Calculated properties

AM05 predicts that Li3Ni2SbO6 in C2/m has a largest spin moment on one atom of 1.516 μB. In the lab, it shows an ordered moment of 1.62 μB (for Ni, at a low temperature, by neutron diffraction, on a powder). DFT (PBEsol) predicts that cubic NiFe<sub>3</sub> in Pm-3m (lattice parameters set to Fe<sub>3</sub>Pt values) has a largest spin moment on one atom of 2.624 μB.